Calculated properties

formula; symmetry; system; method; remark; result; lab value
Ti6PtTe2; P-62m; -; r2SCAN; -; "lattice constant a 7.251 Å; lattice constant c 3.572 Å; density 7.530 g/cm³; mean distance to the nearest neighbour 2.691 Å; shortest distance between two atoms 2.544 Å"; -
Ga5N2As2Sb; R3m; (11-20) surface plane, 5.6 Å thick film; TM; doubtful: it includes the strain energy of another functional's geometry; surface energy 0.45 J/m²; -
IrPt3; P4/nmm; (100) surface, 8.2 Å film; optB88-vdW; -; work function 5.57 eV; -
HfNH; F-43m; (110) surface plane, 5.2 Å thick film; r2SCAN; -; ionization potential 4.85 eV; -
niobium pentaiodide; P2_1/c; sulfur on the iodine site (SI) (site 2 of 5), 1 of 20 replaced; rev-vdW-DF2; doubtful: it includes the strain energy of another functional's geometry; substitution energy 0.86 eV; -
HfPd3Al2; P-3m1; (10-10) surface plane, 3.8 Å thick film; HSE06; -; density of states within about 0.2 eV of the Fermi level 0.547 states/eV per atom; -
Li5CuO4; -; (100) film, about 10 Å thick (on the ordered crystal's own axes); HSE06; -; electron affinity 2.54 eV; -
Ru6IrAg; P4/mmm; -; r²SCAN+rVV10; -; density of states within about 0.4 eV of the Fermi level 1.114 states/eV per atom; -
FePtPd3Ni3; P-4m2; neutral nickel-on-platinum antisite (NiPt), 32-atom supercell, referenced to the pure elements; PBEsol; -; formation energy 0.28 eV; -
dibarium trisilicate; P2_1/c; -; PBEsol; -; volume 15.5 Å³ per atom; volume 15.64 Å³/atom (diffraction)
Cu4GaP10; R3m; neutral Cu vacancy (4-fold site), 30-atom cell, from the pure elements; PET-MAD-S 1.6 (machine-learned potential); -; formation energy 1.62 eV; -
Mn3Co; P4/mmm; -; MEAM (force field); -; lowest optical phonon at the zone centre (negative if imaginary) 166.5 cm⁻¹; -
Sc3Rh2In3; P-62m; tin on the indium site (SnIn), 1 of 9 replaced; r²SCAN-L; -; density of states within about 0.4 eV of the Fermi level 0.610 states/eV per atom; -
TiAlN2; I-42d; gallium on the aluminum site (GaAl), 1 of 8 replaced; HSE06; doubtful: the cells may differ in a second way, such as a distortion that only some of them made, so their differences needn't come from the stated change; substitution energy 1.68 eV; -
1T-PtSe2; P-3m1; Ta substituting for Pt, 1 in 18; LDA; doubtful: it includes the strain energy of another functional's geometry; substitution energy -0.15 eV; -
NbSi4C5; I-4m2; neutral C vacancy (site 2 of 3), 50-atom cell, from the pure elements; SCAN+rVV10; doubtful: it includes the strain energy of another functional's geometry; formation energy 4.36 eV; -
AcZn2VN4; I-42m; (100) surface plane, 10.7 Å thick film; r2SCAN; -; ionization potential 5.11 eV; -
permingeatite (Cu3SbSe4); -; silver on the antimony site (AgSb), 1 of 4 replaced; r2SCAN; -; density of states within about 0.4 eV of the Fermi level 0.457 states/eV per atom; -
ScPtGe; Pnma; -; BEEF-vdW; -; density of states within about 0.4 eV of the Fermi level 0.442 states/eV per atom; -
ZrNiPt7; Fmm2; -; N12; -; net magnetic moment 0.06 μB per atom; -
Sc2PdAg; P4/mmm; neutral Sc-on-Ag antisite, 32-atom cell; r2SCAN; doubtful: the average over energy may be far from the value at the Fermi level itself, and can even change the other way; density of states within about 0.4 eV of the Fermi level 0.786 states/eV per atom; -
alpha-diplatinum silicide; -; -; r2SCAN; -; "lattice constant a 3.943 Å; lattice constant c 5.961 Å"; a = 3.933, c = 5.91 Å
BaAg2Al2; P4/nmm; (100) surface plane, 6.9 Å thick film; WC; -; density of states within about 0.2 eV of the Fermi level 0.644 states/eV per atom; -
molybdenum oxytetrachloride; I4; -; r²SCAN+rVV10; -; "calculated widest gap near the Fermi level 1.465 eV; calculated gap between filled and empty levels 1.465 eV"; -